{"formula": "MgTe2O5", "sg": "C2/c, #15", "xc": "SevenNet-l3i5+D3(BJ) (machine-learned potential)", "atomic volume [Å³/atom]": 14.1, "measured": "MgTe2O5 (Pbcn): volume = 14.44 Å³/atom (295 K, diffraction)"}
{"formula": "Co4Fe2PtNi3", "sg": "P4mm, #99", "xc": "PBEsol", "atomic volume [Å³/atom]": 11.2}
{"formula": "C4H12Br6O4Ta2", "sg": "P-1", "case": "at 1 GPa", "xc": "HSE06+D3(BJ)", "remark": "without LO-TO splitting", "top zone-centre optical mode [cm^-1]": 3205}
{"formula": "CaZn", "sg": "Cmcm, #63", "xc": "BEEF-vdW", "remark": "doubtful", "average Fermi velocity [10⁵ m/s]": 4.444}
{"formula": "TlScO2", "sg": "Ima2, #46", "xc": "MACE-MPA-0 (machine-learned potential)", "atomic volume [Å³/atom]": 19.0}
{"formula": "BeHgZn3Se5", "sg": "C222, #21", "case": "ordering with C2 symmetry, 40% of pairs unlike", "xc": "PBEsol", "remark": "doubtful: it relaxed to a cell whose proportions differ from the given one's by over 8%", "atomic volume [Å³/atom]": 22.4}
{"formula": "Nb2ReS4Se2", "sg": "P3m1, #156", "xc": "v2-sregTM", "average DOS within approximately ±0.2 eV of the Fermi level [states/eV per atom]": 0.777, "maximum spin magnetic moment on a single atom [μ_B]": 0.490}
{"formula": "Ta2MoSe4Te2", "sg": "P3m1", "case": "+1.5% biaxial strain in the (0001) plane", "xc": "HSE06", "average DOS within approximately ±0.2 eV of the Fermi level [states/eV per atom]": 0.535}
{"formula": "NiPtAg12", "sg": "P-1", "xc": "PET-OMat-S (machine-learned potential)", "formation enthalpy [eV per atom]": 0.04}
{"formula": "Ru3In2B2", "sg": "Cmmm", "xc": "r²SCAN", "formation enthalpy [eV per atom]": -0.08}
{"formula": "LaFe4Al8", "sg": "I4/mmm", "case": "spins ferromagnetic", "xc": "LAK", "calculated band gap E_g [eV]": 0.00}
{"formula": "Ti5Al4", "sg": "P63/mcm, #193", "case": "in the Zr5Al4 lattice", "xc": "r2SCAN+D3(BJ)-ATM", "average DOS within approximately ±0.4 eV of the Fermi level [states/eV per atom]": 0.940, "spin polarisation of the electronic states near the Fermi level [%]": -2.03, "maximum spin magnetic moment on a single atom [μ_B]": 0.935}
{"formula": "CCl2Se4", "sg": "Pna21, #33", "xc": "DD-r2SCANH", "calculated E_g (direct) [eV]": 3.137}
{"formula": "HfZrN2", "sg": "C2/m", "xc": "r²SCAN", "minimum distance from N to its nearest neighbors [angstrom]": 2.217, "longest N–X distance (X = first-shell neighbor) [angstrom]": 2.333}
{"formula": "C6H8O4", "sg": "P1, #1", "case": "under an applied pressure of 1 GPa", "xc": "r2SCAN+D3(BJ)", "unit-cell parameter c [angstrom]": 8.092, "volumetric mass density [g/cm³]": 1.623, "mean nearest-neighbour distance [angstrom]": 1.093, "minimum distance from O to its nearest neighbors [angstrom]": 0.975, "longest O–X distance (X = first-shell neighbor) [angstrom]": 1.439, "measured": "C6H8O4 (P1): a = 4.558, b = 4.747, c = 8.15 Å (293 K, X-ray diffraction, on the paper's own axes)"}
{"formula": "Ti3VAl2N2", "sg": "P-3m1, #164", "case": "ordering with P-3m1 symmetry, 0% of pairs unlike", "xc": "r²SCAN", "formation enthalpy [eV per atom]": -1.20}
{"formula": "NbIrSi", "sg": "F-43m, #216", "case": "in the NbIrGe lattice", "xc": "HSE06", "mean nearest-neighbour distance [angstrom]": 2.582, "Si-site bond length averaged over the 4 nearest neighbours [angstrom]": 2.582}
{"formula": "AlGa3Te3Se", "sg": "Cm", "case": "+0.5% biaxial strain in the (001) plane", "xc": "SOGGA11", "calculated band gap E_g [eV]": 0.84}
{"formula": "NbNi3", "sg": "Pmmn", "case": "-3% uniaxial strain along [100]", "xc": "SG4", "atomic volume [Å³/atom]": 11.8, "measured": "unstrained NbNi3 (Pmmn): volume = 12.44 Å³/atom (diffraction)"}
{"formula": "Cd3Zn3S2Se4", "sg": "Pm, #6", "case": "+1.6% (001) biaxial strain, out-of-plane dimension fixed", "xc": "r²SCAN", "electron effective mass [m_0]": 0.12}
{"formula": "AgRbK2Cl4", "sg": "P2/m, #10", "xc": "PBEsol", "remark": "without LO-TO splitting", "top zone-centre optical mode [cm^-1]": 212}
{"formula": "Mn3B4", "sg": "Immm, #71", "xc": "PBEsol", "atomic volume [Å³/atom]": 7.8, "measured": "volume = 8.24 Å³/atom (diffraction)"}
{"formula": "AlGaO3", "sg": "C2/c, #15", "case": "+1.6% (001) biaxial strain", "xc": "PET-OMAD-S (machine-learned potential)", "atomic volume [Å³/atom]": 10.1}
{"formula": "SbInO3", "sg": "Cm, #8", "xc": "r²SCAN", "remark": "doubtful", "harmonic average of the effective mass of holes over crystal directions [m_0]": 1.929}
{"formula": "germanium tetrachloride (GeCl4)", "sg": "I-42m, #121", "case": "under an applied pressure of 6 GPa", "xc": "r2SCAN+D3(BJ)", "calculated E_g (direct) [eV]": 4.247}
{"formula": "cesium lead iodide dibromide (CsPbIBr2)", "sg": "Cmc21, #36", "xc": "r²SCAN", "harmonic average of the effective mass of holes over crystal directions [m_0]": 0.825}
{"formula": "Sn3Si3N8", "sg": "R3, #146", "xc": "PBEsol", "atomic volume [Å³/atom]": 12.1}
{"formula": "GdAlH6", "sg": "R-3m, #166", "xc": "r²SCAN", "bulk elastic modulus [GPa]": 76}
{"formula": "Zr3MoCo2Cu2", "sg": "P4mm, #99", "xc": "PBEsol", "bulk elastic modulus [GPa]": 158}
{"formula": "Ti3MoZn2", "sg": "Cmmm, #65", "xc": "r2SCAN+SOC", "average DOS within approximately ±0.2 eV of the Fermi level [states/eV per atom]": 0.906}
{"formula": "Hf7AlC2N2", "sg": "Pmm2", "case": "at 12 GPa", "xc": "r²SCAN", "longest Hf–X distance (X = first-shell neighbor) [angstrom]": 2.328, "volumetric strain [%]": -5.434}
{"formula": "silver bismuth sulfide (AgBiS2)", "sg": "P4mm, #99", "xc": "r²SCAN", "lowest zone-center optical phonon frequency (negative if imaginary) [cm^-1]": -26.53}